Within DFT (PBE), tetragonal ordered KCl0.5Br0.5 (P4/mmm, #123) (at 3 GPa) is found to have an electron effective mass of 0.40 mₑ.

orthorhombic B1 N2 Sc1 (Amm2, #38) was studied in vdW-DF-C09, where its calculated energy gap equals 0.00 eV.

hexagonal Mo1 Re1 S4 (P-6m2, #187) was studied in r2SCAN meta-GGA, where its net spin moment equals 0.15 Bohr magnetons per atom.

trigonal Ge2 Si1 (P3m1, #156) (+2% uniaxial strain along [11-20]) was studied in GFN1-xTB (tight binding), where its E_strain equals 2.766 meV per atom and its tension-positive uniaxial stress equals 1.856 GPa.

Within PBE+D3(BJ), rhombohedral ordered GaTe0.5Se0.5 (R3m, #160) (at 3 GPa) is found to have a lowest optical phonon frequency at Γ (imaginary shown as negative) of 51.25 cm-1.

Within rVV10, hexagonal Mo1 S4 Ta1 (P-6m2, #187) is found to have a formation energy from the elements of -1.05 eV/atom.

In the lab, YTaO4 (P2/c) at ambient pressure shows a volume of 12.25 Å³/atom (diffraction). Within DFT (PBEsol), YTaO4 (P-4m2) (at 12 GPa) is found to have an atomic volume of 10.7 Å3/atom.

When unstrained TiN (rock-salt (B1), Fm-3m) is measured, the band gap is 0 eV (a metal, no gap). TiN (Fm-3m) (on the lattice of VN) was studied in DFT (PBE), where its calculated energy gap equals 0.00 eV.

Measurements on InAs (Fm-3m) find a bulk modulus of 40.6 GPa (rock-salt, high-pressure phase, extrapolated to zero pressure, EDXD). Within revPBE, NaCl-type InAs is found to have a bulk modulus B of 58 GPa.

A sheet of Al4TeSeS2 was studied in DFT (PBEsol) (remark: doubtful), where its EA equals 3.96 eV.

orthorhombic Au1 Sb2 Sn2 (Aea2, #41) (+2% biaxial strain in the (001) plane) was studied in DFT (PBEsol), where its d_max from Au to its first coordination shell equals 3.013 angstrom and its strain perpendicular to the (001) plane equals -2.061 %.

rhombohedral Al1 O4 Sc1 Zn1 (R3m, #160) (+2% biaxial strain in the (0001) plane) was studied in r2SCAN meta-GGA, where its E_strain equals 7.977 meV per atom and its average in-plane normal stress (+ tensile, − compressive) equals 5.791 GPa.